DFT results

According to PBE+D3(BJ), W2Se3Te in Imm2 (-0.5% biaxial strain in the (010) plane) has a cell volume per atom of 20.9 Å3/atom.
According to GGA-PBEsol, Ga3AsP2 in Imm2 has a cell volume per atom of 20.9 Å3/atom.
At the PET-MAD-S 1.6 (machine-learned potential) level, SbBiO4 in Cmcm shows a cell volume per atom of 13.7 Å3/atom. Measurements on SbBiO4 (C2/c) find a volume of 12.86 Å³/atom (293 K, diffraction).
At the optB88-vdW level, HfSiTe in P4/nmm shows a cell volume per atom of 22.8 Å3/atom. Measurements on it find a volume of 21.84 Å³/atom (diffraction).